Compound & Space group & Case & Functional & Remark & Result & observed \\
\hline
cubic LiBa$_{4}$Nb$_{3}$O$_{12}$ & Im-3m & - & WC & - & calculated smallest direct gap 2.701 eV & - \\
orthorhombic Pt$_{5}$Al$_{6}$ & Immm & - & MACE-MPA-0 (machine-learned potential) & - & lowest ω$_{opt}$(Γ) (< 0 if imaginary) 25.77 1/cm & - \\
orthorhombic Fe$_{5}$Pt$_{4}$Pd & Pmmm & at 12 GPa & GGA-PBEsol & - & net magnetization 1.57 μB/atom & - \\
rhombohedral ordered Mg$_{0.5}$Cd$_{0.5}$CN$_{2}$ & R-3m & - & HSE06 & - & calculated smallest direct gap 4.436 eV; hole effective mass (harmonic mean over directions) 1.137 m_0 & - \\
orthorhombic Li$_{3}$NpS$_{4}$ & Pmmm & - & mTASK & - & calculated energy gap 0.00 eV & - \\
tetragonal Co$_{6}$LiZnGa$_{4}$ & I4/mmm & +1% (100) biaxial strain & SevenNet-l3i5 (machine-learned potential) & - & strain energy per atom 1.904 meV per atom; ⟨σ$_{∥}$⟩ (tension positive) 2.506 GPa & - \\
monoclinic ordered Zn$_{0.8}$Hg$_{0.2}$O & C2/m & - & r²SCAN & - & D(E) averaged from about 0.2 eV below to about 0.2 eV above E$_{F}$ 0.060 states/eV per atom & - \\
trigonal HfSnSe$_{2}$Te$_{2}$ & P3m1 & at 6 GPa & HSE06+D3(BJ) & - & D(E) averaged from about 0.4 eV below to about 0.4 eV above E$_{F}$ 0.178 states/eV per atom & - \\
tetragonal YFe$_{2}$Ge$_{2}$ & I4/mmm & - & GGA-PBEsol & doubtful: it relaxed to a cell whose proportions differ from the given one's by over 8% & D(E) averaged from about 0.2 eV below to about 0.2 eV above E$_{F}$ 0.963 states/eV per atom; spin polarization around the Fermi energy -51.70 %; max. atomic spin moment m$_{s}$ 0.620 μB & - \\
MnCo3 & P63/mmc & -2% biaxial strain in the (0001) plane & BEEF-vdW & - & net magnetization 0.47 μB/atom & unstrained Co0.75Mn0.25 (alloy, Fm-3m): saturation moment per atom 0.5 μB (magnetisation) \\
Pt3CuNiAl3 & I4mm & +2% biaxial strain in the (100) plane & r²SCAN & - & calculated energy gap 0.00 eV & - \\
orthorhombic ordered YGa$_{2}$Sc$_{0.5}$Al$_{0.5}$N$_{4}$ & Amm2 & -3% [001] uniaxial strain, lateral dimensions fixed & r²SCAN & - & photon energy at which the absorption coefficient reaches 10 μm⁻¹ 3.578 eV; reflectance at 589 nm 20.13 %; n(589 nm) 2.628; extinction coefficient at 589 nm 0.000; n(193 nm) 2.373; extinction coefficient at 193 nm 1.783 & - \\
rhombohedral W$_{2}$Ru$_{5}$ & R-3m & +2.4% (0001) biaxial strain, out-of-plane dimension fixed & GGA-PBEsol & - & D(E) averaged from about 0.2 eV below to about 0.2 eV above E$_{F}$ 1.174 states/eV per atom; strain energy per atom 36.26 meV per atom; ⟨σ$_{∥}$⟩ (tension positive) 15.96 GPa & - \\
cubic Hf$_{4}$BP$_{3}$ & Pm-3m & at 6 GPa & MS1 & - & D(E) averaged from about 0.2 eV below to about 0.2 eV above E$_{F}$ 0.332 states/eV per atom & - \\
hexagonal ZrCu$_{2}$Sn & P6$_{3}$/mmc & -1.2% (0001) biaxial strain & PET-OMat-S (machine-learned potential) & - & mean atomic volume 16.9 Å^3/atom & - \\
trigonal CaK$_{2}$Se$_{2}$ & P-3m1 & -0.8% (10-10) biaxial strain & LDA & doubtful & hole effective mass (harmonic mean over directions) 2.232 m_0 & - \\